Simulation summary

PBEsol+SOC predicts that NbSi2C3 [P3m1] (at 6 GPa) has a density of states within about 0.4 eV of the Fermi energy of 0.234 states/eV per atom.

HSEsol predicts that Cr<sub>3</sub>Co [Pm-3n] (uniaxial [001] strain of -0.8%) has a calculated electronic band gap of 0.00 eV.

r2SCANh gives LiH<sub>3</sub>O<sub>2</sub> [C2/m] (biaxially strained by +1.5% in the (001) plane) a calculated E<sub>g</sub>^dir of 6.639 eV.

In the lab, unstrained Zr0.5Ti0.5O2 (alloy, Pbcn) shows a band gap of 3.65 eV (diffuse reflectance at room temperature). RS-DDH predicts that ordered Zr<sub>0.5</sub>Ti<sub>0.5</sub>O<sub>2</sub> [P-42<sub>1</sub>m] (uniaxial [001] strain of +2%) has a calculated E<sub>g</sub>^dir of 3.942 eV.

hybrid DFT (HSE06) predicts that PbCd<sub>3</sub>S<sub>4</sub> [Cm] (remark: doubtful: two programs disagree under PBEsol) has a calculated electronic band gap of 2.07 eV.

SevenNet-0 (machine-learned potential) predicts that La<sub>2</sub>Lu<sub>2</sub>Ge<sub>2</sub>O [I4/mmm] has a formation energy of -1.51 eV per atom.

WC predicts that Sr3TiFe2O9 [P4/mmm] (+1.6% uniaxial strain along [110]) has a density of states within about 0.4 eV of the Fermi energy of 0.210 states/eV per atom, a spin polarisation near the Fermi level of -28.25 % and a largest atomic spin magnetic moment of 2.761 μ_B.

GFN1-xTB (tight binding) gives TaAg8 [I4/mmm] (at 2 GPa) an atomic volume of 18.1 Å^3/atom.

DFT (PBEsol) predicts that BaPdBN [P4/nmm] (on the lattice of CaPdBN) has a density of states within about 0.2 eV of the Fermi energy of 0.168 states/eV per atom.

hybrid DFT (HSE06) predicts that NaCaLuH6 [P-6] (-0.8% biaxial strain in the (11-20) plane) has a calculated E<sub>g</sub>^dir of 4.773 eV, an energy difference ΔE with respect to the unstrained lattice of 0.676 meV per atom and an average of the two in-plane principal stresses (tension taken as positive) of -1.012 GPa.

DFT (r2SCAN) gives MnNiF6 [R-3] (remark: without LO-TO splitting) a top zone-centre optical mode of 601 cm^-1.

TM gives Sc<sub>5</sub>Al<sub>3</sub> [P4/mmm] (remark: doubtful: it includes the strain energy of another functional's geometry) a formation energy of -0.34 eV per atom.

r2SCAN+SOC gives CePt<sub>4</sub>In [F-43m] (biaxially strained by -2% in the (001) plane) (remark: doubtful: the average over energy may be far from the value at the Fermi level itself, and can even change the other way) a density of states within about 0.2 eV of the Fermi energy of 0.798 states/eV per atom.

SG4 predicts that Cs<sub>2</sub>AuBi [Cmcm] has an atomic volume of 42.4 Å^3/atom.

Experimentally, SiO2 (P212121) has a volume of 15.57 Å³/atom (diffraction). DFT (PBEsol) predicts that silica [P2<sub>1</sub>2<sub>1</sub>2<sub>1</sub>] has an atomic volume of 14.9 Å^3/atom.

DFT (r2SCAN) gives PbFeC<sub>2</sub>O<sub>6</sub> [R-3m] (remark: doubtful) a calculated electronic band gap of 0.47 eV.